C6H9Cl3O (P21/c): calculated and measured properties

Volume. Calculations give 11.34 Å³/atom with r2SCAN+rVV10. Experiment gives 12.29 Å³/atom (178 K, diffraction).